DFT-PBEsol gives InAlGe (P6₃/mmc) (at p = 2 GPa) (remark: doubtful) a DOS within ~0.2 eV of EF of 0.421 states/eV per atom.

DFT-PBE gives cubic rubidium hexabromostannate (-0.5% (110) biaxial strain) a conduction-band effective mass of 0.38 mₑ.

rVV10 gives B₂NAs (P-3m1) a theoretical VBM–CBM gap of 0.00 eV.

DFT-PBEsol predicts that InBeN (Cmce) has a unit-cell parameter a of 10.71 angstrom, a unit cell dimension b of 5.871 angstrom, a c lattice constant of 5.026 angstrom, a ρ_calc of 5.797 g/cm3, a mean distance to the closest neighbouring atom of 1.879 angstrom and a min. Be–1NN distance of 1.623 angstrom.

PBE+D3(BJ) predicts that W₂MoReSe₈ (Pm) (uniaxially strained by -2.4% along [100]) has a DOS within ~0.4 eV of EF of 0.294 states/eV per atom, an energy difference ΔE with respect to the unstrained lattice of 6.926 meV/atom and a σ_uniaxial (tensile > 0) of -4.463 GPa.

MACE-MPA-0 (machine-learned potential) gives CrMoN₂ (P3m1) a modulus of rigidity (Hill average) of 171.3 GPa, a Hill-averaged Young's modulus of 444.4 GPa, an elastic modulus C11 of 564.8 GPa, an elastic modulus C12 of 238.4 GPa, an elastic modulus C13 of 240.7 GPa and an elastic modulus C33 of 745.3 GPa.

DFT-HSE06 predicts that Hg₃S₂Se (P3m1) (at p = 3 GPa) has a theoretical VBM–CBM gap of 0.00 eV.

r2SCAN+rVV10 predicts that In₂GaAlO₆ (R3) (remark: doubtful) has a hole conductivity effective mass (directional harmonic mean) of 1.630 mₑ.

PET-OMat-S (machine-learned potential) predicts that RhCo2 (C2/m) (-1% uniaxial strain along [010]) has a cell volume per atom of 12.0 Å^3/atom.

DFT-PBEsol predicts that Pd4S5F3 (Imm2) (at 6 GPa) has a theoretical VBM–CBM gap of 0.00 eV.

DFT (LDA) predicts that ordered SnS₁.₇₅Se₀.₂₅ (R3m) (-2.4% (10-10) biaxial strain) has an energy difference ΔE with respect to the unstrained lattice of 8.397 meV/atom and an average in-plane stress (tensile positive) of -2.468 GPa.

DFT-PBEsol predicts that BaPbZr₂O₆ (Amm2) has a unit-cell parameter a of 8.326 angstrom, a unit cell dimension b of 5.887 angstrom, a c lattice constant of 5.958 angstrom, a ρ_calc of 7.085 g/cm3, a mean distance to the closest neighbouring atom of 2.165 angstrom and a min. Zr–1NN distance of 2.042 angstrom.

PET-OMAD-S (machine-learned potential) gives K₃PBr₆ (Fm-3m) (at p = 1 GPa) a cell volume per atom of 32.9 Å^3/atom.

DFT-PBE predicts that WMoN2 (P-3m1) (+1% biaxial strain in the (0001) plane) has a perpendicular strain ε⊥ along the (0001) normal of -0.633 %.

DFT-PBE predicts that CuF2 (P42/mnm) has a DOS within ~0.2 eV of EF of 0.434 states/eV per atom, a spin polarization near the Fermi level of -98.17 % and a highest spin magnetic moment among all atomic sites of 0.741 μ_B. In experiments on CuF2 (P21/c), the ordered moment is 0.75 μB (for Cu, at 1.9 K, by neutron diffraction, on a powder).

DFT-PBE gives InGaAlP3 (P3m1) a cell volume per atom of 22.6 Å^3/atom.

r2SCAN+rVV10 gives TiCrO₂Cl₂ (Pmm2) (remark: doubtful: it includes the strain energy of another functional's geometry) a ΔHf of -2.34 eV per atom.

SevenNet-0 (machine-learned potential) predicts that SnGe₃Si₂N₈ (Pm) has a cell volume per atom of 12.6 Å^3/atom.

PET-MAD-S 1.6+D3(BJ) (machine-learned potential) gives In₄Te₂SeS (P3m1) (-0.75% (0001) biaxial strain) a cell volume per atom of 31.1 Å^3/atom.

rigid-ion Morse (force field) gives ordered Sn₀.₇₅Ge₀.₂₅O₂ (C2/m) (+1% (001) biaxial strain) an energy difference ΔE with respect to the unstrained lattice of 2.509 meV/atom and an average in-plane stress (tensile positive) of 3.528 GPa.

PBE+D3 predicts that alpha-NaAlO2 (R-3m) (-2.4% biaxial strain in the (0001) plane) has a conduction-band effective mass of 0.40 mₑ.

DFT-PBE gives Sr₂ZrNbO₆ (P4/mmm) a compression modulus of 162 GPa.

PET-OMat-S (machine-learned potential) gives MnFe₇ (P2/m) a modulus of rigidity (Hill average) of 82.80 GPa and a Hill-averaged Young's modulus of 210.1 GPa.

SevenNet-l3i5 (machine-learned potential) predicts that B1 hafnium nitride (+1.5% (001) biaxial strain) has a cell volume per atom of 11.9 Å^3/atom. When unstrained HfN (Fm-3m) is measured, the volume is 11.53 Å³/atom (diffraction).

DFT-PBE predicts that Pt₃Fe (C2/m) has a DOS within ~0.2 eV of EF of 1.092 states/eV per atom, a Fermi velocity averaged over the Fermi surface of 3.375 10⁵ m/s, a spin polarization near the Fermi level of -28.93 % and a highest spin magnetic moment among all atomic sites of 3.120 μ_B. When Pt3Fe (phase not stated) is measured, the ordered moment is 3.3 μB (for Fe).

GLLB-SC gives rhombohedral BiAlO3 (R3c) (-2.4% uniaxial strain along [0001]) (remark: doubtful: the k-points may have missed a band edge, or a crossing of bands) a hole conductivity effective mass (directional harmonic mean) of 1.420 mₑ.

MACE-MPA-0 (machine-learned potential) predicts that Ba₂LiScO₄ (P4/mmm) has a cell volume per atom of 17.6 Å^3/atom.

PBE+U gives CuPVO₄ (P2₁/c) a ΔHf of -2.06 eV per atom.

revPBE gives BiGaO₃ (R-3) (remark: doubtful: it relaxed to a cell whose proportions differ from the given one's by over 8%) a ΔHf of -1.36 eV per atom.

DFT-PBEsol gives 4H-silicon carbide (+1.5% (0001) biaxial strain) (remark: without LO-TO splitting) an ω_max(Γ) of 892 cm^-1. As measured, unstrained SiC (3-layer polytype, F-43m) has a highest zone-centre phonon of 795 cm⁻¹ (Raman).

PBE+D4 predicts that Ga2AlP3 (I-4m2) (+1.5% biaxial strain in the (001) plane, other dimensions held) has a theoretical smallest direct gap of 1.727 eV.

PET-OMat-S+D3(BJ) (machine-learned potential) gives Y₂Sc₃In₂N₇ (R3m) (-1% (0001) biaxial strain) an energy difference ΔE with respect to the unstrained lattice of 3.184 meV/atom and an average in-plane stress (tensile positive) of -4.129 GPa.